According to DFT (r2SCAN), praseodymium gallate (PrGaO3) (Pnma) has a cell volume per atom of 12 Å³ per atom.
According to r²SCAN+rVV10, SiB6CP6 (R3m) has a cell volume per atom of 11 Å³ per atom.
When SbAsO5 (P212121) is measured, the volume is 14.04 Å³/atom (diffraction). According to r²SCAN+rVV10, SbAsO5 (C2) has a cell volume per atom of 10 Å³ per atom.
According to r²SCAN+rVV10, CaAgBi2 (P4/nmm) has a cell volume per atom of 27 Å³ per atom.
According to r²SCAN+U, Ho5Mn2O12 (C2/m) has a cell volume per atom of 12 Å³ per atom.
At the DFT (r2SCAN) level, ThPt5Si (P4/mmm) shows a cell volume per atom of 17 Å³ per atom.
Experimentally, SiO2 (P3221) has a volume of 12.54 Å³/atom (diffraction). According to DFT (r2SCAN), silicon dioxide (SiO2) (Ia-3d) has a cell volume per atom of 17 Å³ per atom.
At the r²SCAN+U level, Ag3V2O8 (P-1) shows a cell volume per atom of 14 Å³ per atom.
According to r²SCAN+rVV10, zinc gallium selenide (ZnGa2Se4) (C2) has a cell volume per atom of 24 Å³ per atom.
At the hybrid DFT (HSE06) level, AgIr(SO4)2 (C2/m) shows a cell volume per atom of 13 Å³ per atom.
According to hybrid DFT (HSE06), Ba2GaNbO6 (Fm-3m) has a cell volume per atom of 13 Å³ per atom.
At the DFT (r2SCAN) level, PuOTe (P4/nmm) shows a cell volume per atom of 20 Å³ per atom.
At the r²SCAN+rVV10 level, K2Ba4C12H7 (P-3m1) shows a cell volume per atom of 15 Å³ per atom.
According to DFT (r2SCAN), BaCaTh10P12 (P63/mmc) has a cell volume per atom of 26 Å³ per atom.
According to DFT (r2SCAN), scandium zirconate (Sc4Zr3O12) (P-1) has a cell volume per atom of 12 Å³ per atom.
According to r²SCAN0, Cs2Y3BO4N2 (R-3m) has a cell volume per atom of 17 Å³ per atom.
At the r²SCAN+rVV10 level, Cs2RbLi2Te2 (I4/mmm) shows a cell volume per atom of 42 Å³ per atom.
According to r²SCAN+U, LaBi8Fe7(BO3)16 (R-3) has a cell volume per atom of 11 Å³ per atom.
At the DFT (r2SCAN) level, Mg2Co12Ni8GaB6 (Fm-3m) shows a cell volume per atom of 10 Å³ per atom.
At the DFT (r2SCAN) level, Na2MgSnSi4O12 (P2/c) shows a cell volume per atom of 11 Å³ per atom.
As measured, MgS (Fm-3m) has a volume of 17.61 Å³/atom (diffraction). At the DFT (r2SCAN) level, B4 magnesium sulphide shows a cell volume per atom of 23 Å³ per atom.
According to DFT (r2SCAN), NiPt3 (P-3m1) has a cell volume per atom of 14 Å³ per atom.
At the r²SCAN+rVV10 level, BaSr2GeI2 (C2/m) shows a cell volume per atom of 40 Å³ per atom.
At the r²SCAN+rVV10 level, MnSb10Te7 (P-3m1) shows a cell volume per atom of 31 Å³ per atom.